TiVCN in P3m1 | PET-OMat-S (machine-learned potential) | volume: 9.5 Å³/atom
monoclinic AlNbO4 in C2/m | GGA-PBEsol | volume: 11.8 Å³/atom
trigonal Cd5HgSe5Te in P3m1 | PET-OMat-S (machine-learned potential) | volume: 31.1 Å³/atom
orthorhombic ruthenium cobalt nickel silicide RuCoNi2Si8 in Cmmm, under 12 GPa pressure | GGA-PBE | volume: 12.8 Å³/atom
tetragonal hafnium titanium cobalt silicide HfTiCoSi2 in I-4m2 | GGA-PBE | volume: 15.2 Å³/atom
NaCl-type tin monosulfide | MACE-MPA-0 (machine-learned potential) | volume: 25.1 Å³/atom [expt.: volume 24.39 Å³/atom (diffraction)]
Ga2Al3P2As3 in Imm2 | GFN1-xTB (tight binding) | volume: 22.2 Å³/atom
CuPt-ordered Ga2PAs in R3m, +2.25% biaxial strain in the (0001) plane | RPBE | volume: 24.0 Å³/atom